Simulation summary

Q: What does PET-OMat-S (machine-learned potential) give for In2Ga4P3Sb3 (space group P3m1)?
A: The average volume per atom is 27.2 Å³/atom.

Q: What does LDA give for Ta2V2CN3 (space group P3m1)?
A: The density of electronic states g(E) within roughly 0.2 eV on either side of the Fermi level is 0.435 states/eV per atom.

Q: What does PET-OMAD-S (machine-learned potential) give for Ca₂AgInS₄ (space group No. 8) (remark: without LO-TO splitting)?
A: The highest Γ-point phonon frequency is 296 1/cm.

Task: estimate the non-SCC DFTB (tight binding) result for quartz (SiO₂) (space group No. 154) ([11̄00]–[0001] shear strain: +2.25%).
Answer: ΔE vs. the undeformed cell 0.958 meV/atom and stress in shear 1.128 GPa

Q: What does SevenNet-l3i5 (machine-learned potential) give for ZrTiPbN₂ (space group No. 63) (in the unit cell of ZrTiPbO₂) (remark: doubtful: it relaxed to a cell whose proportions differ from the given one's by over 8%)?
A: The lowest optical-branch frequency at the BZ center (negative for an imaginary mode) is -103.7 1/cm.

Task: estimate the r²SCAN+D4 result for Mg₄CuSi (space group No. 97).
Answer: average volume per atom 18.2 Å³/atom

Q: What does r²SCAN give for Pt₃Zn₅ (space group No. 65)?
A: The ρ(300 K) is 10.6 μΩ-cm.

Q: What does HISS give for InGaAl₂N₄ (space group No. 156)?
A: The calculated direct gap Eg,dir is 3.055 eV.

Q: What does LDA give for half-Heusler LiZnAs (space group No. 216)?
A: The average volume per atom is 16.3 Å³/atom.

Task: estimate the GGA-PBEsol result for Li₂TiTeO₆ (space group No. 225).
Answer: E_f -1.93 eV per atom

Task: estimate the LDA (VWN) result for LaYS₂ (space group No. 160).
Answer: density of electronic states g(E) within roughly 0.2 eV on either side of the Fermi level 0.306 states/eV per atom and average Fermi velocity 3.728 10⁵ m/s

Experimentally, Y2AlSi2 (Immm) has a volume of 20.17 Å³/atom (diffraction).
Q: What does LDA give for Y₂AlSi₂ (space group No. 12)?
A: The average volume per atom is 19.3 Å³/atom.

Task: estimate the MS-B86bl result for Ti₄CuInC₂ (space group No. 187).
Answer: density of electronic states g(E) within roughly 0.2 eV on either side of the Fermi level 0.741 states/eV per atom

Q: What does GGA-PBEsol give for NiGa₂Se₄ (space group No. 82)?
A: The E_f is -0.39 eV per atom.

Q: What does LDA give for RbCaSbCl₆ (space group No. 149) (remark: doubtful: it relaxed to a cell whose proportions differ from the given one's by over 8%)?
A: The electron band mass is 0.91 m_e.

Q: What does r²SCAN+SOC give for MgCu₂Zn (space group No. 65) (in the unit cell of MgPd₂Zn)?
A: The density of electronic states g(E) within roughly 0.2 eV on either side of the Fermi level is 0.284 states/eV per atom and the average Fermi velocity is 11.14 10⁵ m/s.